Computed values

AuScTe2 in R-3m by PET-OMat-S (machine-learned potential) => volume 33 Å³ per atom
BaKP in F-43m by DFT-PBEsol => volume 36 Å³ per atom
CdPd2Ti in P4/mmm by DFT (r2SCAN) => volume 16 Å³ per atom
KRhS2 in R-3m by PET-MAD-S 1.6 (machine-learned potential) => volume 20 Å³ per atom
Sc4Se3SCl4 in Fmm2, -2% biaxial strain in the (001) plane by rVV10 => volume 24 Å³ per atom
Lu10CuAu in I4/mmm, +2.4% uniaxial strain along [001] by DFT-PBEsol => volume 25 Å³ per atom
HHgCl3 in P-1, pressure: 1.5 GPa by r²SCAN+D3(BJ) => volume 22 Å³ per atom
Pd2Au in I4/mmm by BEEF-vdW => volume 17 Å³ per atom
IrAsTe in P213 by PET-OMAD-S (machine-learned potential) => volume 20 Å³ per atom
ZnPt2Zr in P4/mmm by DFT-PBEsol => volume 16 Å³ per atom
HfNiSn in P63/mmc by DFT (r2SCAN) => volume 17 Å³ per atom [experiment: HfNiSn (F-43m): volume 18.76 Å³/atom (diffraction)]
Sn3Zn4GeN8 in P1, pressure: 15 GPa by DFT (r2SCAN) => volume 12 Å³ per atom
GaB4P4Sb in Imm2 by DFT (r2SCAN) => volume 14 Å³ per atom
Lu2BaSe4 in Fd-3m by r²SCAN+D3(BJ)-ATM => volume 32 Å³ per atom [experiment: Lu2BaSe4 (Pnma): volume 27.54 Å³/atom (293 K, diffraction)]
PtPbAsO6 in P312 by BLYP => volume 14 Å³ per atom
IrCoV2La in Cmcm by r²SCAN+rVV10 => volume 17 Å³ per atom